Ba2LaRhO6 (C2/m) | DFT (PBEsol) | volume per atom: 15 A^3/atom
trigonal Sn2VMo2Se10 (No. 164) | rVV10 | crystal density: 5.975 g/cm³ | mean nearest-neighbor separation: 2.649 angstrom | a-axis lattice constant: 3.654 angstrom | unit-cell parameter c: 30.53 angstrom | average of the 3 shortest interatomic distances from the Se site: 2.649 angstrom
tetragonal TaCo2Ni (No. 119), shear strain of +4.5% between the [100] and [001] directions | HISS | DOS near EF (about ±0.2 eV): 0.303 states/eV per atom | spin polarization P close to the Fermi level: -24.38 % | maximum spin magnetic moment on a single atom: 2.208 Bohr magnetons
orthorhombic Fe3CoPtNi7 (No. 47) | BLYP | DOS near EF (about ±0.4 eV): 0.840 states/eV per atom | spin polarization P close to the Fermi level: -59.00 % | maximum spin magnetic moment on a single atom: 2.827 Bohr magnetons
orthorhombic Ba3ZrTi2O9 (No. 38), under 3 GPa | DD-RSH-CAM | calculated minimum direct energy gap: 4.650 eV
orthorhombic LaTaN2O (No. 69), initialized in the C2/m phase | HSE06 hybrid DFT | E_onset (α = 10 μm⁻¹): 2.446 eV | reflectance at 589 nm: 25.88 % | refractive index at a wavelength of 589 nm: 3.003 | imaginary part of the refractive index at 589 nm: 0.427 | refractive index at a wavelength of 193 nm: 2.228 | imaginary part of the refractive index at 193 nm: 1.305
orthorhombic InAl3P3Sb (No. 25), uniaxially strained by +2% along [001] | rSCAN | conduction-band effective mass: 0.31 m0
orthorhombic BaCo2GaAs (No. 67), non-spin-polarized | DFT (PBEsol) | DOS near EF (about ±0.4 eV): 0.736 states/eV per atom | E − E(FM start): 0.65 meV per Co atom
CoPtBr6 (C2/m), spins alternating (001) planes | r2SCAN meta-GGA (remark: doubtful: it includes the strain energy of another functional's geometry) | E − E(FM start): -1.82 meV per Co atom
cubic MnFe2Si (No. 225), -1.5% (001) biaxial strain | DFT (PBEsol) | net magnetization: 0.8 μB per atom [experiment: unstrained MnFe2Si (Fm-3m): saturation moment per atom 0.4625 μB (2 K, spontaneous magnetization)]
monoclinic CoNiAgSb4 (No. 12), -0.5% (010) biaxial strain | DFT (PBEsol) | volume per atom: 20 A^3/atom
orthorhombic SrSnO3 (No. 74), uniaxial [010] strain of +3.6%, laterally clamped | PBEsol+D3(BJ) | conduction-band effective mass: 0.35 m0